1. zinc-blende GaAs (F-43m, #216): DFT (LDA) polycrystalline longitudinal sound velocity 4.990 km s⁻¹, aggregate shear-wave velocity V_S 2.896 km s⁻¹, Debye temperature from elastic wave velocities 341.0 K [expt.: longitudinal speed of sound 5.2 km/s (cubic), transverse speed of sound 3.35 km/s (300 K), Debye temperature 360 K (zinc blende, calorimetric)]
2. Ga2Al2PSb3 (Amm2, #38): PET-OMAD-S (machine-learned potential) polycrystalline longitudinal sound velocity 4.509 km s⁻¹, aggregate shear-wave velocity V_S 2.490 km s⁻¹, Debye temperature from elastic wave velocities 277.1 K
3. rock-salt AlN: vdW-DF2 polycrystalline longitudinal sound velocity 10.86 km s⁻¹, aggregate shear-wave velocity V_S 6.867 km s⁻¹, Debye temperature from elastic wave velocities 1084 K [expt.: AlN (P63mc): longitudinal speed of sound 10570 m/s, or 10.57 km/s, transverse speed of sound 6.396 km/s (single crystal, average of measured single-crystal elastic constants); AlN (wurtzite, P63mc): Debye temperature 950 K (0 K, calorimetric)]
4. cubic SnBaO3 (Pm-3m, #221): PET-OMat-S (machine-learned potential) polycrystalline longitudinal sound velocity 6.033 km s⁻¹, aggregate shear-wave velocity V_S 3.567 km s⁻¹, Debye temperature from elastic wave velocities 480.2 K [expt.: longitudinal speed of sound 6373 m/s, or 6.373 km/s (ceramic, 95% dense, ultrasonic pulse-echo), transverse speed of sound 3.814 km/s (polycrystal, 95% dense, ultrasonic pulse-echo), Debye temperature 522 K (polycrystal, 95% dense, from elastic constants, ultrasonic pulse-echo sound speeds)]